When Fe5B2Si (I4/mcm) is measured, the net moment is 1.13 μB/atom (at 5 K, from the magnetisation in 5 T, on a polycrystal). revTPSS gives Fe<sub>5</sub>B<sub>2</sub>Si (space group I4/mcm) a magnetic moment of 1.18 μB/atom.
LAK predicts that MgCr<sub>4</sub>O<sub>8</sub> (space group F-43m) (moments aligned ferromagnetically) has a magnetic moment of 0.77 μB/atom.
PBE gives CrRuO3 (space group R3c) (remark: not the ground state) a magnetic moment of 0.00 μB/atom.
AM05 gives Pd<sub>3</sub>Ni<sub>5</sub> (space group Pm) ((001)-plane biaxial strain: +2.4%) a magnetic moment of 0.55 μB/atom.
optB88-vdW predicts that MnNiAs<sub>2</sub> (space group P-3m1) ((0001)-plane biaxial strain: -2.4%) (remark: not the ground state) has a magnetic moment of 0.55 μB/atom.
PBEsol gives Mn2Co4GeSb (space group R-3m) a magnetic moment of 1.36 μB/atom.
PBEsol gives CaFe<sub>2</sub>HfO<sub>6</sub> (space group R32) a magnetic moment of 0.57 μB/atom.
r²SCAN gives LiCrMn<sub>3</sub>O<sub>8</sub> (space group R3m) a magnetic moment of 0.92 μB/atom.
PBE+U predicts that CrMnFe<sub>2</sub>O<sub>6</sub> (space group P2<sub>1</sub>/m) has a magnetic moment of 0.10 μB/atom.
LDA predicts that CrZrCN (space group R3m) (-1% biaxial strain in the (0001) plane) (remark: not the ground state) has a magnetic moment of 0.48 μB/atom.
LDA gives MnCoAgGe (space group F-43m) a magnetic moment of 0.95 μB/atom.
r²SCAN predicts that ScTiCu<sub>2</sub> (space group P4/mmm) ((001)-plane biaxial strain: -1.2%) has a magnetic moment of 0.16 μB/atom.